{"compound": "moncheite (PtTe2)", "system": "(0001) face", "method": "r2SCAN+rVV10", "work function Φ [eV]": 4.49, "lab value": "PtTe2 (1T, P-3m1): work function 4.65 eV (single crystal, (001) face, ultraviolet photoelectron spectroscopy)"}